First-principles data

InRe4C14O14I3 (102) (P-1) | r2SCAN+rVV10 (remark: perhaps lowered by a distortion) | surface energy: 0.07 J/m2
SiAs2Se4 (Cm) | rev-vdW-DF2 | density: 5.23 g/cm³ | energy above competing phases: 139 meV/atom
chromium diselenide (P-3m1) | rev-vdW-DF2 | volume: 19.9 Å³/atom
ErV3O9 (C2/c) | r2SCAN+U (remark: 4f levels left out) | computed band gap: 3.17 eV
perovskite YTiO3 (Pnma) | r2SCAN+U | volume: 11.6 Å³/atom; vs measured: volume 11.47 Å³/atom (127 K, diffraction)
AuNb2Se6 (C2/m) | r2SCAN+rVV10 | elongation of the equilibrium shape: 1.28 | flatness of the equilibrium shape: 2.63 | share of the equilibrium shape on its main form of face: 55 % | mean surface energy of the equilibrium shape: 0.371 J/m² | formation energy of a 5 nm particle: -0.610 eV per atom | sphericity of the equilibrium shape: 0.74
Cu2In2SeS3 (C2) | r2SCAN | energy of the cheapest swap of two unlike atoms: 0.92 eV
Sr2(O2)F2 (C2/m) | r2SCAN | net moment: 0.00 μB/atom